Computed values

| Compound | Space group | System | measured | Theory | Result |
|---|---|---|---|---|---|
| Li2MgHgP2 | I-42d | - | - | TASK | theoretical difference between the minimum direct gap and the fundamental gap with the TASK functional 0.00 eV |
| ScAlTiO5 | No. 38 | - | - | r2SCAN, of the electrons alone, at long wavelengths | birefringence δ 0.010; index of refraction 2.042 |
| Be2SiC2 | P42/nmc | - | - | DFT (r2SCAN) | magnetization M 0.00 μB/atom |
| Al4As2S3 | No. 9 | - | - | hybrid DFT (HSE06) | theoretical band gap 2.83 eV |
| K2LaAg(BO3)2 | No. 14 | - | - | DFT (r2SCAN) | magnetization M 0.00 μB/atom |
| In2Te3 | No. 166 | - | In2Te3 (F-43m): volume 35.18 Å³/atom (diffraction) | HSE06+D3 | V/N 28.8 Å³ per atom |
| Mg2GeO4 | No. 62 | temperature: 300 | - | Boltzmann equation in PET-MAD, on a structure that the potential relaxed and DFT didn't | average lattice thermal conductivity at room temperature from the Boltzmann transport equation with a machine-learned potential 8.03 W/(m K); largest eigenvalue of the κl tensor at room temperature (MLIP + BTE) 10.47 W/(m K); min. principal κL (300 K, BTE, MLIP) 4.75 W/(m K); lattice thermal conductivity anisotropy ratio κ_max/κ_min at room temperature (BTE, machine-learned potential) 2.21; average lattice thermal conductivity without isotope scattering at room temperature from the Boltzmann transport equation with a machine-learned interatomic potential 8.20 W/(m K); mean frequency-normalised phonon linewidth at room temperature from MLIP-based Boltzmann transport 1.64 % |
| CsCuHfTe3 | No. 11 | - | - | r2SCAN+rVV10 | incompressibility 28 GPa |
| Nb2Ni | Fmmm | (117) surface, no spin | - | DFT (r2SCAN) | work function Φ 4.02 eV |
| ZnSc8Hf6N15 | No. 12 | wavelength: 633, thickness: 10 | - | DFT (PBEsol) | CIELAB red–green component -2; yellowness (b*) -20; C* 20; flat-surface solar absorptance 46 %; luminous transmittance in daylight (10 nm film) 84 %; photon-energy span of the hyperbolic band 0.00 eV |
| HfZrAl5Si (112) surface | No. 51 | - | - | DFT (r2SCAN) | γ_surf 1.49 J/m2 |
| FrPaO3 | Fd-3m | - | - | DFT (r2SCAN) | V/N 20.5 Å³ per atom |
| Tl2ZrTa2WO11 | No. 2 | - | - | DFT (r2SCAN) | mass per unit volume 9.27 g/cm3; energy relative to competing phases 37 meV atom⁻¹; cohesive energy (E_coh) 6.48 eV atom⁻¹ |
| Hf4Pd3Se | No. 38 | - | - | DFT (r2SCAN) | mass per unit volume 12.49 g/cm3; energy relative to competing phases 135 meV atom⁻¹; cohesive energy (E_coh) 5.75 eV atom⁻¹; Fermi-level density of states 0.62 per eV per atom |
| LaSi2 | No. 191 | - | - | DFT (r2SCAN) | second-largest principal plasma energy ħω_p as a fraction of the largest 1; flat-surface solar absorptance 35 %; luminous transmittance in daylight (10 nm film) 31 %; quasi-static Q_LSPR (−ε1/ε2) at 633 nm 0.72; reflectance at 633 nm 63 %; reflectance difference between polarizations at 633 nm 33 points |
| AlB2 | No. 141 | - | AlB2 (P6/mmm): density 3.19 g/cm³ (298 K) | DFT (r2SCAN) | mass per unit volume 3.25 g/cm3; energy relative to competing phases 167 meV atom⁻¹; cohesive energy (E_coh) 5.21 eV atom⁻¹; Fermi-level density of states 0.14 per eV per atom |